La2PbHfO6 (No. 148), pressurized to 8 GPa
functional: WC
calculated electronic band gap: 1.99 eV

EuSrNF (R3m)
functional: GGA-PBEsol
average volume per atom: 17.5 A^3/atom

brookite TiO2, (100) plane strained biaxially by +1.5%
functional: GGA-PBE
average volume per atom: 11.1 A^3/atom
expt.: unstrained TiO2 (Pbca): volume = 10.72 Å³/atom (diffraction)

La2YAl3O9 (No. 65), (001) plane strained biaxially by +1.2%
functional: HSE06@PBE
calculated direct band gap: 5.100 eV

Pb2SeSO6 (Pm), +1% biaxial strain in the (010) plane
functional: HSE06@PBE
calculated electronic band gap: 4.12 eV

MgPbZnS3 (No. 44), pressurized to 6 GPa
functional: PBE0@PBE
calculated direct band gap: 2.751 eV

MgO (Fm-3m), +1% biaxial strain in the (001) plane
functional: GGA-PBEsol
remark: without LO-TO splitting
highest-frequency Γ mode without LO–TO splitting: 416 cm-1
expt.: unstrained MgO (rocksalt, Fm-3m): highest zone-centre phonon = 396.5 cm⁻¹ (single crystal, 295 K, infrared reflectance)

Cu2CoSnSe4 (Fmm2), -3% uniaxial strain along [001]
functional: GGA-PBEsol
average DOS within approximately ±0.4 eV of the Fermi level: 0.499 states/eV per atom
largest single-site spin moment (m_max): 1.761 μ_B
strain energy: 2.307 meV per atom
σ_uniaxial (tensile > 0): -1.060 GPa

AlNbO4 (No. 14)
functional: GGA-PBEsol
formation energy per atom: -2.72 eV/atom

BN (No. 42), (010) plane strained biaxially by -3.6%
functional: LDA
strain energy: 87.67 meV per atom
average in-plane stress (tensile positive): -48.32 GPa

KBiTi2O6 (No. 12)
functional: PBEsol+U
average electron effective mass: 1.18 m0

CuV2O4 (P-1)
functional: r²SCAN
magnetization M: 0.43 μB per atom

MoSTe (No. 160)
functional: optB88-vdW
formation energy per atom: -0.57 eV/atom

RuPtNiSi6 (No. 156)
functional: LDA
ρ: 6.742 g/cc
average nearest-neighbor distance: 2.363 Å
unit cell dimension a: 3.893 Å
c-axis lattice parameter: 9.823 Å
average distance from the Pt site to its 8 nearest neighbors: 2.467 Å

SnMoSe4 (No. 187)
functional: optB88-vdW
average DOS within approximately ±0.2 eV of the Fermi level: 0.322 states/eV per atom

Sr2AlVO6 (No. 123)
functional: GGA-PBE
average DOS within approximately ±0.2 eV of the Fermi level: 0.085 states/eV per atom

PbNb2O6 (R3)
functional: GGA-PBEsol
hole eff. mass (directional harmonic avg.): 2.100 m0

BaPbHfZrO6 (No. 82)
functional: MACE-MPA-0 (machine-learned potential)
remark: without LO-TO splitting
highest-frequency Γ mode without LO–TO splitting: 750 cm-1

4H-SnSe2, (0001) plane strained biaxially by -4.5%
functional: PBE+D3(BJ)
strain component in the direction normal to (0001): 3.826 %

RuCoNiSi6 (No. 156)
functional: r²SCAN
average DOS within approximately ±0.2 eV of the Fermi level: 0.321 states/eV per atom

Fe3Co (No. 221), using the Fe3Pt cell parameters
functional: GGA-PBE
average nearest-neighbor distance: 2.648 Å
average distance from the Co site to its 12 nearest neighbors: 2.648 Å

HfTi2NiSi4 (Pm), -1% biaxial strain in the (010) plane
functional: GGA-PBEsol
average volume per atom: 14.2 A^3/atom

LaScTa2O8 (No. 8)
functional: GGA-PBEsol
shortest La–neighbor distance in the first coordination shell: 2.397 Å
longest La bond length in the first coordination shell: 2.639 Å

Ti2Ta2NbRu5 (No. 123)
functional: GGA-PBEsol
formation energy per atom: -0.47 eV/atom

ordered InAl0.5Ga0.5O3 (No. 44)
functional: MACE-MPA-0 (machine-learned potential)
average volume per atom: 16.3 A^3/atom

B2 HfRu
functional: GGA-PBE
average DOS within approximately ±0.2 eV of the Fermi level: 0.215 states/eV per atom
mean magnitude of the group velocity on the Fermi surface: 6.270 10⁵ m/s

γ-TaNO, +1.6% biaxial strain parallel to (001), zero out-of-plane strain
functional: r²SCAN
average nearest-neighbor distance: 1.963 Å
shortest O–neighbor distance in the first coordination shell: 1.923 Å
longest O bond length in the first coordination shell: 2.004 Å

CdTe5 (No. 53), +1% uniaxial deformation along [010], cell otherwise fixed
functional: PBE+D3(BJ)
average nearest-neighbor distance: 3.018 Å
shortest Cd–neighbor distance in the first coordination shell: 3.085 Å
longest Cd bond length in the first coordination shell: 3.089 Å

RuCoIrPtSi8 (No. 25), (001) plane strained biaxially by -1.2%
functional: GGA-PBE
average volume per atom: 14.9 A^3/atom

cubic SrF2, (110) plane strained biaxially by +2.4%
functional: GGA-PBEsol
wavenumber of the lowest-lying optical phonon at the Brillouin zone centre (negative if imaginary): 184.5 cm-1
average ε∞: 2.261
expt.: unstrained SrF2 (fluorite, Fm-3m): electronic permittivity = 2.07 (80 K)

AlBN2 (No. 8)
functional: HSE06@PBE
calculated direct band gap: 4.056 eV

Mg2ZnO3 (No. 71), +4.5% biaxial strain parallel to (001), zero out-of-plane strain
functional: GGA-PBE
average electron effective mass: 0.27 m0